Simulation summary

compound; symmetry; case; experiment; theory; remark; result
MgCa₂BaSi₂O₈; P3̄; -; -; rVV10; -; "calculated maximum gap around the Fermi energy 5.158 eV; calculated highest occupied to lowest unoccupied eigenvalue gap 5.158 eV"
ordered In₀.₆Ga₀.₄N; I4̄m2; -; -; r2SCAN+D3(BJ); -; "calculated maximum gap around the Fermi energy 0.458 eV; calculated highest occupied to lowest unoccupied eigenvalue gap 0.458 eV"
copper(II) tetracyanidoborate; -; sheet; -; HSE12; -; "calculated maximum gap around the Fermi energy 5.655 eV; calculated highest occupied to lowest unoccupied eigenvalue gap 5.655 eV; maximum site-projected spin moment 0.835 μ_B"
Zn₂CaRb₂S₄; C2/m; In_Zn center, 1 out of 8; -; HSE12; -; "calculated maximum gap around the Fermi energy 1.935 eV; calculated highest occupied to lowest unoccupied eigenvalue gap 1.057 eV; total magnetization of the cell 1 μ_B; maximum site-projected spin moment 0.273 μ_B"
CuAlSnSe4; I-4; S substituting for Se, 1 in 20; undoped CuAlSnSe4 (tetragonal): band gap 1.9 eV; DD-r2SCANH; -; "calculated maximum gap around the Fermi energy 1.917 eV; calculated highest occupied to lowest unoccupied eigenvalue gap 1.917 eV"
ordered TiBr₀.₅I₂.₅; Amm2; Te_I center (site 3 of 3), 1 out of 20; -; r2SCAN+D3(BJ); -; "calculated maximum gap around the Fermi energy 0.203 eV; calculated highest occupied to lowest unoccupied eigenvalue gap 0.203 eV"
SbAuF₆; P1̄; Cl_F center (site 2 of 3), 1 out of 24; -; HSE; doubtful: the cell isn't fully relaxed; "calculated maximum gap around the Fermi energy 3.390 eV; calculated highest occupied to lowest unoccupied eigenvalue gap 3.390 eV"
LiAlSi2O6; C222; -; -; MVS; -; "calculated maximum gap around the Fermi energy 6.170 eV; calculated highest occupied to lowest unoccupied eigenvalue gap 6.170 eV"
Gd2O3; Ia-3; -; band gap 5.4 eV (at an unstated temperature); DD-PBE0; -; "calculated maximum gap around the Fermi energy 5.535 eV; calculated highest occupied to lowest unoccupied eigenvalue gap 5.535 eV; maximum site-projected spin moment 6.838 μ_B"
KN₂O₂SF₅; P2₁/m; -; -; LC-ωPBE; -; "calculated maximum gap around the Fermi energy 11.36 eV; calculated highest occupied to lowest unoccupied eigenvalue gap 11.36 eV"
InNbO4; P2/c; Ge substituting for Nb, 1 in 4; -; HSE; -; "calculated maximum gap around the Fermi energy 3.541 eV; calculated highest occupied to lowest unoccupied eigenvalue gap 0.622 eV; total magnetization of the cell 1 μ_B; maximum site-projected spin moment 0.369 μ_B"
Al₅Ga₅CdO₁₆; Cm; neutral Va_O center (site 8 of 12), 27-atom host supercell; -; HISS; -; "calculated maximum gap around the Fermi energy 4.274 eV; calculated highest occupied to lowest unoccupied eigenvalue gap 4.274 eV"
Ba₄SbSe₂Br; I4/mmm; S_Se center, 1 out of 8; -; r2SCAN+D4; -; "calculated maximum gap around the Fermi energy 0.841 eV; calculated highest occupied to lowest unoccupied eigenvalue gap 0.841 eV"
In3GaPSb3; P1; Sn substituting for P, 1 in 4; -; HSE; -; "calculated maximum gap around the Fermi energy 0.390 eV; calculated highest occupied to lowest unoccupied eigenvalue gap 0.000 eV"
Sb2AsS2; C2/m; Na substituting for Sb (5-fold site), 1 in 12; -; BEEF-vdW; -; "calculated maximum gap around the Fermi energy 0.525 eV; calculated highest occupied to lowest unoccupied eigenvalue gap 0.000 eV"
Pb₄SSe₂Te; P1̄; neutral Va_S center, 32-atom host supercell; -; mBJ; -; "calculated maximum gap around the Fermi energy 0.489 eV; calculated highest occupied to lowest unoccupied eigenvalue gap 0.489 eV"